Simulation summary

In experiments on Co (Fm-3m), the C12 is 160 GPa (298 K), the C44 is 92 GPa (298 K) and the Poisson's ratio is 0.337 (β (fcc), 298 K). In experiments on Co (P63/mmc), the longitudinal speed of sound is 5.88 km/s (293 K). In experiments on Co (cubic close-packed (fcc), nanocrystalline, Fm-3m), the ordered moment is 1.8 μB (film, 21.6 nm, for Co, 300 K, SQUID magnetometry). In experiments on Co (fcc + hcp), the transverse speed of sound is 2.98 km/s (polycrystal, cast, mixed 33% fcc and 67% hcp). Calculations on beta-cobalt with DFT-r2SCAN yield a stiffness matrix element C12 of 173.5 GPa, a stiffness matrix element C44 of 164.4 GPa, a largest on-site spin moment of 1.940 Bohr magnetons, a Poisson's ratio from the Hill-averaged bulk and shear moduli of 0.284, a longitudinal wave speed c<sub>L</sub> in a polycrystal of 6.232 km s⁻¹ and a v<sub>t</sub> (polycrystal) of 3.421 km s⁻¹.